First-principles data

HSE06 gives Ga<sub>2</sub>LaYO<sub>6</sub> (space group No. 155) a computed energy band gap of 5.2 eV. r²SCAN gives K2GeAs2 (space group Ibam) a lattice parameter a of 7.020 angstrom, a lattice parameter b of 13.39 angstrom and a c-axis length of 6.569 angstrom. Experiment gives it a = 7.028, b = 13.292, c = 6.548 Å (diffraction, on the paper's own axes). PBE gives wurtzite boron nitride(11-20) surface (5.1 Å thick film) a valence band maximum below the vacuum level of 6.6 eV. PBE predicts that Pb substituting for Sn in Hf2CSn MAX phase (space group P63/mmc) (25% Pb) has a D(E) averaged from about 0.4 eV below to about 0.4 eV above E<sub>F</sub> of 0.368 states/eV per atom. r²SCAN predicts that the (010) surface of In3Al2GaP3As3 (space group Cm) (18.4 Å film) has a computed energy band gap of 1.4 eV. r2SCAN+rVV10 predicts that chromium tantalate (space group No. 109) has a highest spin magnetic moment among all atomic sites of 2.415 μB. PET-OMat-S (machine-learned potential) gives a neutral Se vacancy (site 1 of 4) in Cd5ZnSe6 (space group R3) (24-atom cell, from the pure elements) an E<sub>form</sub> of 2.7 eV. MACE-MPA-0+D3(BJ) (machine-learned potential) gives SrCa3O4 (space group C2/m) a compression modulus of 109 GPa. r²SCAN gives Al substituting for Ge in Sc2Ge2Te5 (space group P-3m1) (1 in 8) (remark: doubtful: the moment doesn't fit the electron count, so bands are partly filled on this k-mesh) a total spin moment per cell of 0.553 μB and a highest spin magnetic moment among all atomic sites of 0.123 μB. r²SCAN predicts that the neutral Ga<sub>Zn</sub> defect in cubic spinel zinc gallate (supercell of 28 atoms) has an average outward displacement of the defect's nearest neighbors of -0.052 angstrom and a displacement d<sub>max</sub> of the most displaced host atom of 0.053 angstrom. HSE06@PBE predicts that a nanosheet of ordered W<sub>0.75</sub>Mo<sub>0.25</sub>S<sub>1.5</sub>Se<sub>0.5</sub> (space group No. 8) (2L) (remark: doubtful) has an E<sub>vac</sub> − E<sub>CBM</sub> of 3.3 eV. PBE predicts that ordered Sn<sub>0.8</sub>Ge<sub>0.2</sub>Se<sub>0.2</sub>Te<sub>0.8</sub>(11-20) surface (space group No. 160) (6.6 Å thick film) has a surface formation energy of 0.3 J m⁻². PBEsol gives WCu<sub>5</sub>(10-10) surface (space group No. 182) (7.7 Å thick film) a surface formation energy of 2.3 J m⁻². PBEsol gives marcasite-type ruthenium diantimonide(010) surface (space group No. 58) (16.7 Å thick film) a surface formation energy of 1.3 J m⁻². PBEsol gives the (11-20) surface of CdHgSeTe (space group P3m1) (8.8 Å film) (remark: doubtful: it includes the strain energy of another functional's geometry) a surface formation energy of 0.2 J m⁻². PBE predicts that the neutral v<sub>O</sub> defect (site 4 of 4) in ordered Ge<sub>0.5</sub>Si<sub>0.5</sub>O<sub>2</sub> (space group No. 4) (pure-element reservoirs, 24-atom supercell) has an E<sub>form</sub> of 3.0 eV.